CaF<sub>2</sub> in Pnnm / DFT-HSE06 / calculated band gap 8.91 eV [observed: CaF2 (Fm-3m): band gap = 12.0 eV (298 K)]
Al<sub>3</sub>InN<sub>3</sub>As in P3m1 / HISS / calculated band gap 0.00 eV
Pt<sub>2</sub>Ti<sub>2</sub>GeC in R3m / B3LYP / calculated band gap 1.71 eV
Cd<sub>2</sub>Na<sub>2</sub>RbCsO<sub>4</sub> in Cm / DFT-r2SCAN / calculated band gap 1.50 eV
RhKO<sub>2</sub> in Fd-3m / DFT-r2SCAN / calculated band gap 1.77 eV
Hg<sub>3</sub>SeTe<sub>2</sub> in Imm2, on the lattice of Cd3SeTe2 / DFT-HSE06 / calculated band gap 0.00 eV
baddeleyite-type NbNO in P21/c / evGW@r²SCAN / calculated band gap 2.44 eV [observed: NbNO (P21/c): optical gap = 2.1 eV (at an unstated temperature, on a film)]
GaIn2BP4 in Pm / DFT-PBEsol / calculated band gap 0.37 eV
AlFeCr<sub>2</sub> in Pmmm, -1.2% biaxial strain in the (001) plane / DFT-PBEsol (remark: doubtful) / calculated band gap 0.00 eV
GaNiIrLi in Imm2 / PBEsol+DMFT / calculated band gap 0.00 eV
Mo<sub>2</sub>HfTi<sub>2</sub> in R-3m / DFT-HSE06 / calculated band gap 0.00 eV
Ga<sub>3</sub>B<sub>2</sub>P<sub>5</sub> in R3m, on the lattice of Ga3B2As5 / DFT-r2SCAN / calculated band gap 0.82 eV
IrSF in P3m1, at 2 GPa / GW (G0W0@r²SCAN) / calculated band gap 2.33 eV
In3GaTe2Se2 in R3m / r²SCAN+D3(BJ) / calculated band gap 0.30 eV
Zn<sub>2</sub>GeSiAs<sub>4</sub> in I-4 / SCAN / calculated band gap 0.91 eV
MgMoRh2 in P4/mmm / DFT (LDA) / calculated band gap 0.00 eV
Hg<sub>2</sub>Ca<sub>3</sub>P<sub>4</sub> in C2/m / DFT (LDA) / calculated band gap 0.00 eV
ordered Ga<sub>0.5</sub>Al<sub>0.5</sub>N in P4/nmm, at 2.5 GPa / SCAN0 / calculated band gap 4.60 eV
ZrHf<sub>2</sub>Se<sub>2</sub>Te<sub>4</sub> in P3m1, +1.6% uniaxial strain along [11-20], other dimensions held / r²SCAN+D3(BJ) / calculated band gap 0.00 eV
Ge3C5 in P1 / DFT-HSE06 (remark: doubtful) / calculated band gap 0.75 eV
GaZnLa in Ima2 / HISS / calculated band gap 0.00 eV
SnGe4C in I-4m2, at 3 GPa / DFT-r2SCAN / calculated band gap 0.00 eV
KVOBr3Cl in P1, +1.5% biaxial strain in the (001) plane, other dimensions held / DFT-HSE06 / calculated band gap 2.02 eV
L12 Pt<sub>3</sub>V, +2% uniaxial strain along [111] / DFT-HSE06 / calculated band gap 0.00 eV
InPO<sub>4</sub> in Cmmm, +3.6% shear strain between [010] and [100] / DFT-HSE06 / calculated band gap 3.16 eV [observed: unstrained InPO4 (orthorhombic, Cmcm): band gap = 4.5 eV]
Ga<sub>3</sub>As<sub>2</sub>Sb in P31m / DFT-HSE06 / calculated band gap 0.48 eV
NbTa<sub>5</sub>N<sub>6</sub> in Imm2 / DFT (LDA) / calculated band gap 0.00 eV
Ga<sub>2</sub>Tl<sub>2</sub>S<sub>3</sub>Te in P3m1, at 1 GPa / HISS+SOC / calculated band gap 0.56 eV
HfAgZn4 in P4/mmm / HSE12 / calculated band gap 0.00 eV
SrBa<sub>2</sub>SO<sub>6</sub> in Fm-3m / DFT-r2SCAN / calculated band gap 4.33 eV
cubic perovskite YbCsCl<sub>3</sub> in Pm-3m / DFT (LDA) / calculated band gap 0.72 eV
SnTe<sub>2</sub> in R-3m, on the lattice of ZrTe2 / SCAN+rVV10 / calculated band gap 0.00 eV